First-principles data

When CaCl2 in #136 (pressurized to 6 GPa) is calculated with r²SCAN, the volume change is -11.75 %. We ran PBE on InGaScAlO6 in Cm (at 7.5 GPa) and found that its calculated lowest direct band-gap energy E_dir is 3.066 eV. When BaSnS2 in #14 ((010) biaxial strain, ε_∥ = +3%, ε_⊥ = 0) is calculated with LDA, the hole effective mass (harmonic mean over directions) is 0.509 m₀ and the average in-plane normal stress (+ tensile, − compressive) is 2.659 GPa. When In2BAl3N6 in Cm is calculated with PBEsol, the theoretical density is 5.028 g/cc, the mean nearest-neighbour distance is 1.829 Å, the length of lattice vector a is 11.72 Å, the length of lattice vector b is 3.162 Å, the c is 7.460 Å and the β angle of the conventional unit cell is 104.3 degrees. When Bi2FeAlO6 in #12 is calculated with LDA+U (remark: doubtful), the magnetic moment per atom is 0.49 μ_B/atom. We ran PBE+D3 on AgGaSeTe in P3m1 (-2.4% uniaxial strain along [0001], other dimensions held) and found that its density of states N(E) averaged over approximately E_F ± 0.2 eV is 0.346 states/eV per atom and its mean Fermi speed is 6.470 10⁵ m/s. We ran GW (G0W0 from LDA) on LiCl in #186 and found that its calculated lowest direct band-gap energy E_dir is 8.809 eV. In the lab, LiCl (Fm-3m) shows a band gap of 9.4 eV. When TaReS3Te in #156 is calculated with LDA (remark: doubtful: it includes the strain energy of another functional's geometry), the formation energy per atom is -0.58 eV/atom.